AlBN2 (P-6m2), at 4 GPa | GW (G0W0 from LDA) | calculated smallest direct gap: 3.331 eV
cubic BAs (F-43m) | PBE+D3 | calculated smallest direct gap: 3.267 eV; vs experiment: smallest direct gap = 4.12 eV (298 K, ellipsometry)
monoclinic Li2P3 (No. 12), under 3 GPa pressure | DFT (LDA) | calculated smallest direct gap: 0.745 eV
InGaAl2O6 (R3), -1% uniaxial strain along [0001] | RPBE | calculated smallest direct gap: 3.053 eV
wurtzite ZnO (P63mc), -2% uniaxial strain along [0001] | DFT-r2SCAN | calculated smallest direct gap: 1.200 eV; vs experiment: unstrained ZnO (adamantine, P63mc): band gap = 3.3 eV (300 K)
Ruddlesden-Popper Sr2HfO4, under 4 GPa pressure | revPBE | calculated smallest direct gap: 3.861 eV
monoclinic Hg2SO4 (dimercury sulfate) (No. 13), -1% (001) biaxial strain | PBE0@PBE | calculated smallest direct gap: 4.840 eV
Ruddlesden-Popper Sr2TiO4 (I4/mmm), +1.5% biaxial strain in the (100) plane | r2SCAN+rVV10 | calculated smallest direct gap: 2.568 eV
monoclinic In2GeSiO7 (No. 8), +1.5% (001) biaxial strain | GW (G0W0 from PBE) | calculated smallest direct gap: 4.184 eV
Al3P2As (P3m1) | PBE0 | calculated smallest direct gap: 4.038 eV
tetragonal K3Cd2Cl7 (No. 139), fixed K3Mn2Cl7 cell | DFT-HSE06 | calculated smallest direct gap: 4.584 eV
MgZn2O3 (P63mc), at 3 GPa | HSE06@PBE | calculated smallest direct gap: 3.259 eV; vs experiment: MgZn2O3 (alloy, P63mc): band gap = 3.99 eV (film, optical transmission)
cubic Na2LiInF6 (No. 225) | DFT-PBEsol | calculated smallest direct gap: 4.968 eV
3C-carborundum, +2.4% axial strain along [001] at fixed cross-section | PBE0 | calculated smallest direct gap: 6.489 eV; vs experiment: unstrained SiC (cubic, F-43m): smallest direct gap = 6.0 eV (300 K)
fluorite-type silicon(IV) oxide, under 8 GPa pressure | DFT-PBE | calculated smallest direct gap: 2.028 eV; vs experiment: SiO2 (P42/mnm) at ambient pressure: optical gap = 8.75 eV (single crystal, 290 K, optical absorption threshold)
trigonal Cd2HgSe3 (No. 156) | DFT-r2SCAN | calculated smallest direct gap: 0.279 eV